formula & space group & system & theory & remark & mean atomic volume [Å3/atom] & observed \\
\hline
Ru4Pt2NiAl7 & P4mm & under an applied pressure of 6 GPa & PET-MAD-S 1.6 (machine-learned potential) & - & 12.9 & - \\
Cs2Fe5Sb4 & Cmcm & - & DFT (PBE) & - & 24.4 & - \\
LuGe2 & Cmmm & - & DFT (PBEsol) & - & 19.2 & - \\
Mg4S2SeTe & P3m1 & - & DFT (PBEsol) & - & 25.8 & - \\
Ir2RhNiAl4 & P4mm & ε_biax = +0.75% in the (001) plane & SevenNet-0 (machine-learned potential) & - & 13.3 & - \\
TiSnSi2O8 & Pmmm & - & DFT (PBE) & - & 9.9 & - \\
ordered Hf0.5Ti0.5Ge & Amm2 & - & DFT (PBE) & - & 17.8 & - \\
cubic Laves phase LuAl2 & Fd-3m & - & DFT (PBE) & - & 19.5 & - \\
Ga3AlSb2As2 & Cm & - & DFT (PBE) & - & 27.0 & - \\
HfZrSe4 & P-4m2 & - & RPBE & - & 24.7 & - \\
Cu3Se2 & Cmm2 & ε_biax = -1.2% in the (001) plane & DFT (r2SCAN) & - & 17.2 & unstrained Cu3Se2 (P-421m): volume = 17.56 Å³/atom (diffraction) \\
SiGe & Cm & - & DFT (PBEsol) & - & 21.3 & - \\
Ta2NbPS10 & Pmm2 & - & DFT (PBEsol) & doubtful: the cell's symmetry or starting geometry may have kept it from a lower structure & 21.5 & - \\
SnWO5 & I4mm & - & DFT-LDA & - & 18.2 & - \\
PdCu2AuSn2 & I4mm & - & PET-OMat-S (machine-learned potential) & - & 18.0 & - \\
Sc2HgSe2Te2 & R3m & - & DFT-LDA & - & 29.1 & - \\
PbCaHf2O6 & P4/mmm & - & DFT-LDA & - & 13.4 & - \\
ordered Cd0.5Zn0.5O & R3m & under an applied pressure of 6 GPa & DFT (PBEsol) & - & 13.3 & - \\
Zn2TiSiO6 & P4/mmm & - & DFT (PBE) & - & 10.1 & - \\
CoNiCu2 & P4mm & - & MACE-MPA-0 (machine-learned potential) & - & 11.5 & - \\
Sr2HfTiO6 & Pmm2 & - & DFT (r2SCAN) & - & 13.1 & - \\
MoFe & Cmme & - & DFT (PBEsol) & - & 13.3 & - \\
HfGe2 & Cmcm & ε_biax = +1% in the (001) plane & DFT (PBEsol) & - & 17.7 & unstrained HfGe2 (Cmcm): volume = 18.03 Å³/atom (diffraction) \\
rhombohedral Sb2Se3 & - & - & MACE-MPA-0+D3(BJ) (machine-learned potential) & - & 26.1 & Sb2Se3 (Pnma): volume = 27.09 Å³/atom (diffraction) \\
Ba2ZrTiO6 & Fm-3m & under uniaxial strain of -0.5% in the [001] direction & rigid-ion Morse (force field) & - & 13.7 & - \\
zinc blende MgSe & - & - & DFT (PBEsol) & - & 26.1 & - \\
zinc blende AlP & - & - & WC & - & 20.5 & - \\
Ag3As & P6_3cm & - & PET-OMAD-S (machine-learned potential) & - & 17.7 & - \\
Ag2CaNI & P4/mmm & - & DFT (PBE) & - & 20.8 & - \\
Fe2Co2PtNi3 & Pmm2 & -1.6% uniaxial strain along [100] & SevenNet-0 (machine-learned potential) & - & 11.7 & - \\
CaZn2Cu3 & Cmmm & - & PW91 & - & 16.2 & - \\
TiVP4O14 & P1 & -2% biaxial strain in the (001) plane & PET-OMat-S (machine-learned potential) & - & 13.2 & - \\